Computed values

| Formula | Symmetry | System | experiment | Functional | V/N [Å3/atom] |
|---|---|---|---|---|---|
| Ga2Al2P3As | Amm2 | - | - | PBEsol+D3 | 20.8 |
| ZnMnO2 | Pmc21 | -1% (001) biaxial strain | - | PET-OMat-S (machine-learned potential) | 13.2 |
| diindium monoxide | Pn-3m | - | - | PBEsol+SOC | 21.1 |
| stannite copper iron tin sulphide | - | uniaxially strained by +3% along [110] | unstrained Cu2FeSnS4 (I-42m): volume 19.91 Å³/atom (diffraction) | PET-OMat-S (machine-learned potential) | 20.2 |
| niobium germanium carbide | P3m1 | - | - | LDA | 16.3 |
| In4SbAs3 | P-43m | - | - | r2SCAN+D3(BJ) | 29.7 |
| In6P2AsSb3 | Pmm2 | - | - | PBEsol | 30.3 |
| NiAg2In | P3m1 | - | - | PBEsol | 16.4 |
| BiIn2Cu2 | P3m1 | - | - | PET-OMat-S (machine-learned potential) | 21.8 |
| Ti2PbBaO6 | R3m | - | - | r2SCAN | 12.8 |
| Co7Fe | Pmm2 | - | - | EAM (force field) | 11.2 |
| Ba2ZrPbO6 | P4/mmm | +2% uniaxial strain along [110] | - | vdW-DF2 | 17.0 |
| ZrHf3C2N2 | I4/mmm | -0.75% (001) biaxial strain | - | SevenNet-0 (machine-learned potential) | 12.1 |
| MoHfCN | R3m | - | - | MACE-MPA-0 (machine-learned potential) | 11.0 |
| CoFeNi2 | P4mm | -2% uniaxial strain along [001] | - | MACE-MPA-0 (machine-learned potential) | 11.2 |
| K6FeSi2O8 | P-1 | - | - | PBE+U | 18.1 |